First-principles data

## Ni3CoTe8 (No. 148)
PBEsol results
volume: 21 Å³/atom

## TiBi2CaO6 (No. 146), at p = 6 GPa
PET-OMat-S+D3(BJ) (machine-learned potential) results
volume: 13 Å³/atom

## AlZn2Y4Mg (No. 166)
r2SCAN results
volume: 24 Å³/atom

## Ba2Mn4PbGe3 (Amm2)
PBEsol results
volume: 21 Å³/atom

## AlGaS2Se (No. 8)
HSE06 results
volume: 23 Å³/atom

## PtCuIrNb (No. 47)
PBEsol results
volume: 14 Å³/atom

## W3Hg (Pm-3n)
SevenNet-0 (machine-learned potential) results
volume: 17 Å³/atom

## ZnBaO2 (No. 63), at p = 15 GPa
PET-OMat-S (machine-learned potential) results
volume: 14 Å³/atom
lab value: ZnBaO2 (P3121) at ambient pressure: volume 17.00 Å³/atom (diffraction)

## AuAgLa4Mg6 (No. 42)
HSEsol results
volume: 26 Å³/atom

## Hf2TiSSe5 (P3m1)
r²SCAN+D3(BJ) results
volume: 24 Å³/atom

## Li2CaMgBr5Cl (P1)
PET-MAD-S 1.6+D3(BJ) (machine-learned potential) results
volume: 25 Å³/atom

## B2 CuPd
LDA results
volume: 13 Å³/atom
lab value: volume 13.34 Å³/atom (diffraction)

## PdZr2Sb3 (No. 115), +1.5% isotropic strain within the (001) plane
PBEsol results
volume: 22 Å³/atom

## IrCsSe2 (No. 194)
LDA results
volume: 24 Å³/atom

## TaLaO4 (No. 141)
r²SCAN+D3(BJ) results
volume: 16 Å³/atom
lab value: TaLaO4 (Cmc21): volume 13.70 Å³/atom (diffraction)

## W2ZrO8 (No. 12)
rVV10 results
remark: doubtful
volume: 16 Å³/atom
lab value: W2ZrO8 (P213): volume 17.44 Å³/atom (diffraction)

## B6NP5 (No. 156)
HSE06 results
volume: 11 Å³/atom

## MoSi2-type AlAu2, under uniaxial strain of +1.6% in the [110] direction
LDA results
volume: 16 Å³/atom

## ordered CsNa0.5Li0.5Se (No. 115)
PET-OMAD-S+D3(BJ) (machine-learned potential) results
volume: 28 Å³/atom

## Pt3NiCo5 (No. 157)
EAM (force field) results
volume: 12 Å³/atom

## Ga2SbBi (No. 115)
MS0 results
volume: 30 Å³/atom

## BaCuGe3 (I4mm)
HSE06 results
volume: 21 Å³/atom

## MgCaAsO4F (No. 15), at p = 4 GPa
PET-MAD-S 1.6 (machine-learned potential) results
volume: 12 Å³/atom
lab value: MgCaAsO4F (C2/c) at ambient pressure: volume 12.11 Å³/atom (diffraction)

## Sn2Au (No. 166)
HSE06 results
remark: doubtful
volume: 25 Å³/atom
lab value: Sn2Au (Pbca): volume 23.88 Å³/atom (diffraction)